Computed values

formula; space group; case; experiment; theory; remark; result
Cd2Mg3S2Te3; R3m, #160; +2% biaxial strain in the (0001) plane; -; DFT-HSE06; without LO-TO splitting; top zone-centre optical mode 307 cm⁻¹
RbCuO2; Cmcm; -; -; DFT-PBEsol; -; lowest ω_opt(Γ) (< 0 if imaginary) 70.50 cm⁻¹
FeB-type MnB; -; -; -; optB88-vdW; -; "average DOS within approximately ±0.2 eV of the Fermi level 0.579 states/eV per atom; spin polarization near the Fermi level 34.31 %; largest local magnetic moment (spin contribution) 1.898 Bohr magnetons"
GeSiO4; Cmmm; -3% biaxial strain in the (001) plane; -; DFT-r2SCAN; -; volume per atom 8 Å3/atom
Zr2FeIn; P4/mmm, #123; -; -; PET-OMat-S (machine-learned potential); -; "G_Hill 26.33 GPa; aggregate Young's modulus Y (VRH) 72.82 GPa; elastic tensor component C11 163.2 GPa; elastic tensor component C12 73.94 GPa; elastic tensor component C13 75.37 GPa; elastic tensor component C33 156.9 GPa"
ordered Sn0.1Si0.3Ge0.6; Cm, #8; at 4 GPa; -; DFT-r2SCAN; -; lowest ω_opt(Γ) (< 0 if imaginary) 67.08 cm⁻¹
Na2Ca2AsP; P-4m2, #115; -; -; AFQMC; -; cohesion energy 3.007 eV/atom
Pb3Sn2S3Se2; R3m, #160; -; -; DFT-r2SCAN; -; volume per atom 27 Å3/atom
GaAlB2As2P2; Pm, #6; -; -; PET-OMat-S (machine-learned potential); -; formation energy per atom -0.1 eV/atom
RbVOBr3Cl; P1, #1; -; -; DFT-r2SCAN; -; "G_Hill 5.62 GPa; aggregate Young's modulus Y (VRH) 14.16 GPa; highest zone-center phonon frequency of the computed cell 1053 cm⁻¹; formation energy referenced to the C2 phases of RbVOBr4 and RbVOCl4 -1.265 meV per atom; ν_VRH 0.261; longitudinal acoustic velocity (polycrystalline average) 2.215 km/s"
α-cristobalite GeO2; P41212, #92; +3% biaxial strain in the (110) plane; unstrained GeO2 (rutile, P42/mnm): band gap = 4.68 eV; PBE0; -; calculated band gap 6.2 eV
LiTl2AlF6; Fm-3m, #225; -; -; DFT-r2SCAN; doubtful; directional harmonic mean hole mass ⟨1/m_h*⟩⁻¹ 1.087 m_0
Ti5Ga; Cmmm; -; -; mBEEF; -; volume per atom 16 Å3/atom
InAl3P3Sb; R3m, #160; -; -; HISS; -; volume per atom 24 Å3/atom
RbBrCl2; R-3m, #166; -; -; PBE0; without LO-TO splitting; top zone-centre optical mode 283 cm⁻¹
Ga3Al4Sb7; I-4m2; -; -; LC-ωPBE; -; calculated band gap 5.5 eV
MgBeZn2Se4; R3m, #160; -; -; LMBJ; -; directional harmonic mean hole mass ⟨1/m_h*⟩⁻¹ 0.549 m_0
YZn2; P-62m, #189; -; YZn2 (Imma): formation enthalpy = -143.8 kJ/mol, or -0.4968 eV/atom (powder, 298 K, zinc vapour pressure by dew point); DFT-r2SCAN; -; formation energy per atom -0.4 eV/atom
Mn3HgTe4; P1, #1; -; -; DFT-PBEsol; -; Debye temperature derived from elastic moduli 142.5 K
hexagonal La2O3; P-3m1; -1% uniaxial strain along [1-100]; La2O3 (C-form, Ia-3): optical gap = 5.6 eV (film, onset of strong absorption, UV absorption edge); DD-RSH-CAM; -; calculated minimum direct band gap 6.486 eV
Cd2SnSiP4; I-4, #82; +1.2% biaxial strain in the (110) plane; -; DFT-PBEsol; doubtful; "mean electronic dielectric constant ε_∞ 12.06; orientationally averaged refractive index in the long-wavelength limit 3.473"
MgYLa2O; P4/mmm, #123; -; -; DFT-PBEsol; -; "average DOS within approximately ±0.2 eV of the Fermi level 0.840 states/eV per atom; G_Hill 35.80 GPa; aggregate Young's modulus Y (VRH) 90.50 GPa; elastic tensor component C11 113.4 GPa; elastic tensor component C12 20.20 GPa; elastic tensor component C13 49.15 GPa"
NbTi2AlB; P4/mmm; -; -; DFT-r2SCAN; -; calculated band gap 0.0 eV
In2NAs; P3m1, #156; -; -; PET-OMat-S (machine-learned potential); -; volume per atom 22 Å3/atom